First-principles data

## GaZrCo2 Heusler alloy
CHGNet 0.3.0 (machine-learned potential) results
volume: 14.0 Å³ per atom

## Hg4Te3S (space group P-43m)
PET-OMat-S (machine-learned potential) results
volume: 34.3 Å³ per atom

## cubic CaTiO3 (space group Pm-3m)
LDA results
volume: 11.0 Å³ per atom
experiment: CaTiO3 (Pnma): volume 11.17 Å³/atom (diffraction)

## InBi2SbS2Te4 (space group No. 6)
PBE+D3(BJ) results
volume: 29.4 Å³ per atom

## ordered Ta0.5Nb0.5C (space group No. 6)
GGA-PBE results
volume: 12.1 Å³ per atom

## ordered In0.8Al0.2As (space group No. 119)
GGA-PBEsol results
volume: 27.1 Å³ per atom

## ordered Hf0.5Ti0.5Br0.5Cl3.5 (space group No. 1)
PBE+D3(BJ) results
volume: 26.6 Å³ per atom

## ZrOTe (space group No. 198)
LDA results
volume: 17.8 Å³ per atom

## HfO2 (space group No. 137)
MACE-MPA-0+D3(BJ) (machine-learned potential) results
volume: 11.0 Å³ per atom
experiment: HfO2 (P21/c): volume 11.53 Å³/atom (diffraction)

## H5As2PO10 (space group No. 2)
MACE-MPA-0+D3(BJ) (machine-learned potential) results
volume: 10.4 Å³ per atom

## Na2O6IBr (space group P21)
GGA-PBEsol results
volume: 15.3 Å³ per atom

## orthorhombic BaCl2 (space group No. 62)
PET-MAD-S 1.6 (machine-learned potential) results
volume: 29.6 Å³ per atom
experiment: volume 29.24 Å³/atom (diffraction)